First-principles data

In2N3Y in P3m1, No. 156; r2SCAN meta-GGA (remark: the magnetic order is undecided); largest atomic moment 0.23 μB; magnetisation 0.00 T; size of the spin polarisation at Fermi level 61 %; lead of parallel spins over the best other order 2 meV per magnetic atom
As2SSe2 in C2/m, No. 12; r2SCAN+rVV10; formation energy -0.12 eV/atom
Hf2W4Co6Si in R-3m; r2SCAN meta-GGA; bulk modulus 263 GPa
CuNO6W in P-1, No. 2; r2SCAN+rVV10; formation energy -1.19 eV/atom
Gd2CrNiSi4 in Pmmn, (012) surface; r2SCAN meta-GGA; surface energy 1.61 J/m2
Ni3P4W in C2/m, No. 12; r2SCAN+rVV10; volume 12.8 Å³/atom
B2FeMo2 in P-6m2, No. 187; r2SCAN meta-GGA; volume 11.3 Å³/atom; vs expt.: B2FeMo2 (P4/mbm): volume 10.60 Å³/atom (diffraction)
AgSbO3 in Pn-3; r2SCANh; volume 13.8 Å³/atom; vs expt.: AgSbO3 (Fd-3m): volume 13.44 Å³/atom (298 K, diffraction)
F6PdTi in Fm-3m, No. 225, (1 1 1)-oriented surface; r2SCAN meta-GGA; surface energy 0.42 J/m2
FeRhAl2 in P4/mmm, (103) surface; DFT (PBEsol); work function 4.57 eV
Ru2VO6 in C2/m; r2SCAN+U; formation energy -1.61 eV/atom
Al4LaRhSi2 in R-3m, No. 166; the RPA on formation and cohesion (on r2SCAN's orbitals); formation energy by the RPA -0.56 eV per atom
As4BeGe2Hg in I-42m, No. 121; r2SCAN meta-GGA; bulk modulus 68 GPa
Cu2O5Ti in C2/c, No. 15; r2SCAN meta-GGA; formation energy -1.50 eV/atom
CoCuGaPd5S2 in I-4m2, No. 119; r2SCAN meta-GGA; density 8.93 g/cm³; energy above competing phases 158 meV/atom; cohesive energy 4.06 eV/atom; states at Fermi level 0.26 per eV per atom
FeGa2Mn in P4/mmm, No. 123; r2SCAN meta-GGA; computed band gap 0.00 eV